First-principles data

r2SCAN+D3(BJ) run on gray elemental selenium (remark: doubtful: two programs disagree under rev-vdW-DF2) finished: volume = 27.0 Å³ per atom; vs experimental value: volume 27.10 Å³/atom (diffraction)
DFT-r2SCAN run on TaIr5 (C2/m) finished: calculated band gap = 0.00 eV
MS0 run on Sr2Ca4TeSe5 (C2) finished: formation energy = -2.10 eV per atom
DFT-PBEsol run on Ti3VC2Ge2 (P3m1) (remark: doubtful) finished: electron-phonon coupling constant λ = 0.438
DFT-PBEsol run on BeZn2SeTe2 (Imm2) finished: mean electronic relative permittivity = 8.100, long-wavelength refractive index (mean over directions) = 2.846
DFT-PBEsol run on cubic titanium monocarbide, uniaxial [001] strain of +1.5%, laterally clamped finished: calculated band gap = 0.00 eV
PET-OMat-S (machine-learned potential) run on LiAu5Al (P4/mmm) finished: lowest optical phonon at the zone centre (negative if imaginary) = 53.44 cm⁻¹
DFT (LDA) run on Lu2Mn3NiSi4 (C222) finished: density of states within about 0.2 eV of the Fermi level = 0.694 states/eV per atom, spin polarisation near the Fermi level = -22.42 %, largest spin moment on one atom = 1.517 μB
DFT-PBEsol run on Mg4Bi2AsPO12 (Amm2) finished: formation energy = -2.14 eV per atom
DFT-HSE06 run on Cs2MgI2Cl2 (I4/mmm) finished: calculated band gap = 4.50 eV
PET-OMat-S (machine-learned potential) run on Ti2Ni5Pd (I4/mmm) finished: formation energy = -0.47 eV per atom
rMS-RPBEl run on IrCrO4 (Cmmm) finished: magnetic moment = 0.27 μB per atom
DFT-PBEsol run on B5N4P (I-4) finished: static dielectric constant = 8.0
DFT-HSE06 run on Pb3Hg3SeTe5 (Pmm2) finished: calculated band gap = 0.83 eV
MACE-MPA-0 (machine-learned potential) run on TaMoCo6 (P4/mmm) finished: shear modulus (Hill average) = 121.6 GPa, Young's modulus (Hill average) = 309.8 GPa, elastic constant C11 = 352.8 GPa, elastic constant C12 = 173.8 GPa, elastic constant C13 = 165.2 GPa, elastic constant C33 = 342.1 GPa
DFT-PBEsol run on K3RbZnAs2 (R3m) finished: elastic constant C13 = 6.53 GPa, elastic constant C33 = 39.88 GPa, elastic constant C44 = 4.58 GPa, Poisson's ratio (Hill average) = 0.288, longitudinal speed of sound in a polycrystal = 3.111 km/s, transverse speed of sound in a polycrystal = 1.697 km/s
DFT-HSE06 run on Co2Al2Si (P-3m1), +2% axial strain in the [0001] direction finished: calculated band gap = 0.00 eV
DFT-r2SCAN run on Mg2GeSiN4 (I-4) finished: electron effective mass = 0.38 electron masses
DFT-HSE06 run on SrGa6 (P4/mmm) finished: density of states within about 0.2 eV of the Fermi level = 0.285 states/eV per atom
DFT-PBEsol run on Fe2CoGe (P4/mmm), -1% biaxial strain parallel to (100) finished: magnetic moment = 1.27 μB per atom; vs experimental value: unstrained Fe2CoGe (F-43m): saturation moment per atom 1.25 μB (polycrystal, 5 K, SQUID magnetometry at 5 T)
DFT-PBEsol run on BaCaS2 (P6_3/mmc) finished: lowest optical phonon at the zone centre (negative if imaginary) = 61.12 cm⁻¹, mean lattice thermal conductivity at 300 K = 4.369 W/(m K), lattice thermal conductivity across the c axis at 300 K = 4.567 W/(m K), lattice thermal conductivity along the c axis at 300 K = 3.973 W/(m K), mean lattice thermal conductivity at 300 K with a single isotope of each element = 4.420 W/(m K)
DFT-PBEsol run on Sr4Po3S (Pm-3m) finished: volume = 35.9 Å³ per atom
DFT-r2SCAN run on ZnAl2HfN4 (I-42m) (remark: doubtful) finished: hole mass (harmonic mean over directions) = 2.203 m_e
DFT-HSE06 run on Pt3Si (Pm-3m) finished: formation energy = -0.45 eV per atom; vs experimental value: Pt3Si (phase not stated): formation enthalpy -210.9 kJ/mol